With MACE-MPA-0 (machine-learned potential), we obtain for cobaltic fluoride (space group Pm-3m, cubic) a G_VRH of 28.52 GPa, an aggregate Young's modulus Y (VRH) of 75.09 GPa, a stiffness matrix element C11 of 147.0 GPa, a stiffness matrix element C12 of 28.72 GPa, a stiffness matrix element C44 of 16.66 GPa and a VRH Poisson's ratio of 0.316.
Experimentally, CuAlS2 (I-42d) has a volume of 18.38 Å³/atom (diffraction). With optB88-vdW, we obtain for CuAlS2 (space group R3m) a cell volume per atom of 18.9 Å3/atom.
With HSE, we obtain for Sc2MnCdC (space group P4/mmm, tetragonal) (remark: not the ground state; doubtful) an electronic DOS in a window of about ±0.2 eV centered on the Fermi energy of 0.402 states/eV per atom.
With GGA-PBEsol, we obtain for TaWIrCo5 (space group Amm2, orthorhombic) a K_0 of 306 GPa.